Ba2TaSnO6 [P4/mmm] by LDA → mean atomic volume 14.4 Å3/atom
AlB7N8 [Cm], +3% biaxial strain in the (001) plane by GFN1-xTB (tight binding) → mean atomic volume 6.8 Å3/atom
Pt₂SSe₂Te [Pm], -1.2% equibiaxial strain in (100) by PBE+D3(BJ) → mean atomic volume 20.3 Å3/atom
Ge₃N₄ [I4̄3d] by PBE → mean atomic volume 11.6 Å3/atom
sodium aluminum niobium oxide NaAl₂NbO₆ [P4mm] by LDA (remark: doubtful: it relaxed to a cell whose proportions differ from the given one's by over 8%) → mean atomic volume 11.7 Å3/atom
lanthanum iridium silicide LaIr₃Si₂ [P6/mmm], at 7.5 GPa by PBEsol → mean atomic volume 16.0 Å3/atom
InAl5P6 [Cm] by PET-OMAD-S (machine-learned potential) → mean atomic volume 21.2 Å3/atom
TiCrN2 [P4/mmm], -2.4% biaxial strain in the (110) plane by LDA → mean atomic volume 8.4 Å3/atom
Nb₄TiCN₄ [R3m], at 2.5 GPa by PET-OMat-S (machine-learned potential) → mean atomic volume 10.8 Å3/atom
cadmium zinc telluride CdZnTe₂ [R3m], -4.5% equibiaxial strain in (0001) by PBEsol → mean atomic volume 29.0 Å3/atom
lithium aluminum gallium oxide Li₄AlGa₃O₈ [P1] by PBEsol → mean atomic volume 10.6 Å3/atom
InGa2Al2As5 [Cm], +2% uniaxial strain along [010] by PET-OMAD-S (machine-learned potential) → mean atomic volume 24.0 Å3/atom
gallium aluminum phosphide GaAlP₂ [P4̄m2] by PBEsol+D3(BJ) → mean atomic volume 20.1 Å3/atom
SiC [P6̄m2] by PET-MAD-S 1.6 (machine-learned potential) → mean atomic volume 8.7 Å3/atom; vs expt.: SiC (27-layer polytype, R3m): volume 10.34 Å³/atom (diffraction)
scandium tantalum carbide ScTaC₂ [P4/mmm] by PET-OMAD-S (machine-learned potential) → mean atomic volume 11.3 Å3/atom
neodymium sulfide Nd₂S₃ [P3̄m1] by PBEsol → mean atomic volume 23.6 Å3/atom